Computed values

Formula  Space group  System  measured  Functional  Remark  Result
CaMgPt2Al  I-4m2  -  -  PET-OMAD-S (machine-learned potential)  -  lowest zone-center optical phonon frequency (negative if imaginary) 91.01 cm⁻¹
LiO8  C2  -2.4% biaxial strain in the (001) plane  -  r2SCAN  doubtful  average nearest-neighbour interatomic distance 1.318 Å; shortest O–neighbor distance in the first coordination shell 1.206 Å; maximum distance from O to its first-shell neighbors 1.232 Å
LiNiTe2  R-3m  -  -  PBEsol  -  ρ(300 K) 35.0 μΩ cm
Sc3GaAl3Ge2  P-62m  -  -  r2SCAN  -  formation energy -0.62 eV atom⁻¹
CdI2-type TiTe2  -  +3% shear deformation between [1-100] and [11-20]  unstrained TiTe2 (P-3m1): band gap = 0 eV (metallic, no gap)  HSE06+D3(BJ)  -  computed electronic band gap 0.00 eV
HgInAsSe  R3m  -  -  r2SCAN  without LO-TO splitting  highest phonon wavenumber at q = 0 (without LO–TO splitting) 216 cm⁻¹
Au3Cu  P4/mmm  -  Au3Cu (phase not stated): formation enthalpy = -16.1 kJ/mol (298 K)  PBEsol  -  formation energy -0.03 eV atom⁻¹
ZrPd3Au2  Cmmm  -  -  BEEF-vdW  -  density of electronic states g(E) within roughly 0.2 eV on either side of the Fermi level 0.347 states/eV per atom
ordered Mg0.25Cd0.25Hg0.5Se  I-42m  uniaxially strained by +1.6% along [100]  -  GW (G0W0 from r²SCAN)  -  computed Eg^dir 1.060 eV
KSnBr3  R3c  -  -  PBEsol+SOC  doubtful: it includes the strain energy of another functional's geometry  formation energy -1.30 eV atom⁻¹
Mo2N  Pmmn  -  Mo2N (phase not stated): band gap = 0 eV (a metal, no gap)  r2SCAN  -  computed electronic band gap 0.00 eV
Ti4NbV3Si4  I-42m  -  -  SevenNet-l3i5 (machine-learned potential)  -  mean atomic volume 15.1 A^3/atom
ScAlN2  R3m  +1% biaxial strain in the (0001) plane  -  PET-OMAD-S (machine-learned potential)  -  mean atomic volume 12.5 A^3/atom
VNO  I4_1md  -  -  MS0  -  formation energy -1.45 eV atom⁻¹
ordered Hf0.5Ti0.5SnC2  P3m1  -  -  r²SCAN+D3(BJ)  without LO-TO splitting  highest phonon wavenumber at q = 0 (without LO–TO splitting) 744 cm⁻¹
Sr2ZnO3  Immm  -  -  r²SCAN+D3(BJ)  -  computed electronic band gap 2.93 eV
Bi2SnO5  Cmc21  -  -  AM05  -  computed electronic band gap 1.64 eV
In4GaP5  I-4  -  -  PBEsol  doubtful  ε∞ (isotropic average) 11.35; Tr(κL)/3 at 300 K 35.00 W/m-K; basal-plane (⊥ c) lattice thermal conductivity at T = 300 K 35.24 W/m-K; lattice thermal conductivity in the c direction at 300 K 34.52 W/m-K; average κL at 300 K (isotopically pure) 35.34 W/m-K; mean long-wavelength refractive index 3.369
AgZn2InO4  I-42m  uniaxially strained by -1% along [110]  -  PBEsol  -  strain-induced change in total energy 0.307 meV atom⁻¹; uniaxial stress (tension positive) -0.720 GPa
RbScTe2  P6_3/mmc  (0001) in-plane biaxial strain of +0.8%  -  r2SCAN  -  strain perpendicular to the (0001) plane -0.513 %
Ti2Au  I4/mcm  -  -  PBEsol  -  formation energy -0.18 eV atom⁻¹
Ta5Pd  Cmmm  -  -  LDA  -  mean atomic volume 16.7 A^3/atom
Sr2ZnSi  Amm2  -  -  HSEsol  -  polycrystalline transverse sound velocity 2.512 km/s; Debye temperature (elastic) 268.6 K
CaCu2As2  I4/mmm  -  -  HSE06  doubtful: it includes the strain energy of another functional's geometry  formation energy -0.56 eV atom⁻¹
ordered Cu2MgSi0.5Ge0.5S4  Pm  -  -  HISS  -  CBM effective mass 0.35 m_e
TiAlSe  P4/nmm  -  -  MACE-MPA-0 (machine-learned potential)  -  mean atomic volume 17.6 A^3/atom
CsPSSe2  Immm  uniaxially strained by +1.6% along [100]  -  r2SCAN  -  mean atomic volume 34.5 A^3/atom
Sc6Ir3Ni2Pd  Cmmm  -  -  HSE06  -  mean atomic volume 16.5 A^3/atom
BaMgZnGa2  I-4m2  -  -  HSE06  without LO-TO splitting  highest phonon wavenumber at q = 0 (without LO–TO splitting) 226 cm⁻¹
GaAlN2  I-42d  -  -  DD-RSH-CAM  -  computed Eg^dir 4.791 eV
ordered CaAg3Al0.5Ga1.5  P-6m2  -  -  PET-OMat-S (machine-learned potential)  -  bulk modulus B0 68 GPa
Ir6Zn3ZrAl2  Immm  (100) in-plane biaxial strain of -0.75%  -  r2SCAN  -  mean atomic volume 14.0 A^3/atom